First-principles data

La3ZnO (lanthanum zinc oxide) (Imma, orthorhombic)
functional: optPBE-vdW
DOS near EF (about ±0.4 eV): 0.800 states/eV per atom

Sc2AgAl2 (P4/mbm), Pt substituting for Ag, 1 in 6
functional: r2SCAN+SOC
DOS near EF (about ±0.4 eV): 0.655 states/eV per atom

NiAgZn4 (C2/m)
functional: PBEsol+DMFT
maximum long-time d-shell magnetic moment in the paramagnetic phase: 0.049 Bohr magnetons
largest instantaneous d-electron local moment: 0.862 Bohr magnetons
quasiparticle mass renormalisation: 1.106

Cs2AgNbS4 (cesium silver niobium sulfide) (Fddd, orthorhombic), (010)-oriented surface, 14.1 Å thick
functional: HSE06
calculated Eg (direct): 2.786 eV

Mg2RuAl intermetallic (Cmcm, orthorhombic)
functional: PBEsol+DMFT
maximum long-time d-shell magnetic moment in the paramagnetic phase: 0.070 Bohr magnetons
largest instantaneous d-electron local moment: 1.296 Bohr magnetons
quasiparticle mass renormalisation: 1.082

TiNb2Ru3 intermetallic (P-3m1, trigonal), (11-20)-oriented surface, 4.4 Å thick
functional: r2SCAN
DOS near EF (about ±0.2 eV): 0.786 states/eV per atom

Ge2Te3 (R-3m, rhombohedral), nanosheet, layer count 2
functional: r2SCAN+rVV10
work function Φ: 5.00 eV

HfIrGa5 intermetallic (P4/mmm, tetragonal)
functional: r2SCAN
E_f: -0.45 eV atom⁻¹

ordered In0.5Ga0.5As (R3, rhombohedral), neutral vacant arsenic site (Va_As) (site 1 of 4), cell size N_atoms = 32
functional: r2SCAN
mean outward displacement of first-shell atoms from the defect site: -0.050 Å
maximum change in position of a host atom: 0.770 Å

WC-type niobium nitride, palladium on the niobium site (Pd_Nb), 1 in every 18 substituted
functional: optB88-vdW
remark: doubtful: it includes the strain energy of another functional's geometry
energy of substitution: 3.91 eV

baddeleyite-type TaNO, (110)-oriented surface, 3.5 Å thick
functional: HSE06
calculated Eg (direct): 2.937 eV
experimental value: bulk TaNO (P21/c): smallest direct gap 2.67 eV (powder, optical)

Ag11CuSn3Sb (Pmm2), neutral Sb-on-Ag antisite (site 5 of 6), 32-atom cell, from the pure elements
functional: r2SCAN
ΔEf: 1.18 eV

InGa2AlP4 (P3m1)
functional: PET-OMat-S+D3(BJ) (machine-learned potential)
E_f: -0.36 eV atom⁻¹

Zr2Ru3In intermetallic (P4/mmm, tetragonal), neutral vacant zirconium site (Va_Zr), cell size N_atoms = 24
functional: HSE06
DOS near EF (about ±0.4 eV): 0.424 states/eV per atom

MgCdSSe (Cm)
functional: HISS
calculated width of the largest electronic gap close to EF: 3.064 eV
calculated energy gap between occupied and unoccupied states: 3.064 eV

NbCoP (niobium cobalt phosphide) (Pnma, orthorhombic), (010)-oriented surface, 3.6 Å thick
functional: r2SCAN
DOS near EF (about ±0.2 eV): 0.641 states/eV per atom

Hf4C3N (P4/mmm, tetragonal), (110)-oriented surface, 9.2 Å thick
functional: r2SCAN
surface energy γ: 1.79 J m-2

TiTaSn4 intermetallic (I4/mcm, tetragonal), bismuth on the tantalum site (Bi_Ta), 1 in every 4 substituted
functional: HSE06
DOS near EF (about ±0.4 eV): 0.427 states/eV per atom

SrSnO3 (strontium stannate) (Cmcm, orthorhombic), (110)-oriented surface, 12.2 Å thick
functional: PBEsol
surface energy γ: 1.12 J m-2

TiTa2Nb6 intermetallic (C2/m, monoclinic)
functional: HISS
DOS near EF (about ±0.4 eV): 1.081 states/eV per atom

ordered AlTa0.5Nb0.5O4 (Cm, monoclinic), neutral vacant oxygen site (Va_O) (site 6 of 8), cell size N_atoms = 36
functional: r2SCAN
net magnetic moment of the simulation cell (spin only): 2 Bohr magnetons
largest local magnetic moment (spin contribution): 0.514 Bohr magnetons

PtAgCu2 (I4/mmm)
functional: r2SCAN
DOS near EF (about ±0.4 eV): 0.281 states/eV per atom

NaHgF3 (R3c), (11-20) surface, 11.7 Å film
functional: LDA
ionization potential: 7.48 eV

Sr3Au2Rh2Ge4 (strontium gold rhodium germanide) (C2/m, monoclinic), iridium on the rhodium site (Ir_Rh), 1 in every 6 substituted
functional: PBEsol
DOS near EF (about ±0.4 eV): 0.443 states/eV per atom

Pd6CuAl2 (Fmmm), (001) surface, 6.1 Å film
functional: HSE06
remark: doubtful: it includes the strain energy of another functional's geometry
surface energy γ: 1.58 J m-2

CaSb (R3m), (11-20) surface, 4.8 Å film
functional: PBEsol
calculated Eg (direct): 0.455 eV

InAu2Bi intermetallic (Cm, monoclinic)
functional: SevenNet-l3i5 (machine-learned potential)
atomic volume: 25.1 A^3/atom

Y8C4Bi (C2/m, monoclinic), (110)-oriented surface, 6.9 Å thick
functional: r2SCAN
ionization potential: 2.93 eV

stannite Ag2ZnSnTe4, antimony on the tin site (Sb_Sn), 1 in every 4 substituted
functional: r2SCAN
a-axis lattice constant: 6.296 Å
lattice constant c: 13.04 Å
mean dopant–neighbour distance over the 4 closest atoms: 2.898 Å
relative change in mean atomic volume: 0.444 %

2H-YCuO2, indium on the copper site (In_Cu), 1 in every 8 substituted
functional: r2SCAN
calculated width of the largest electronic gap close to EF: 1.328 eV
calculated energy gap between occupied and unoccupied states: 1.328 eV
experimental value: undoped YCuO2 (phase not stated): optical gap 3.5 eV

YHSe2, neutral vacant selenium site (Va_Se) (3-fold site) in a sheet, cell size N_atoms = 32
functional: HSEsol
remark: doubtful
conduction band minimum below the vacuum level: 4.05 eV

orthorhombic MnCoSi (Pnma)
functional: r2SCAN
net magnetic moment μ: 1.32 μB per atom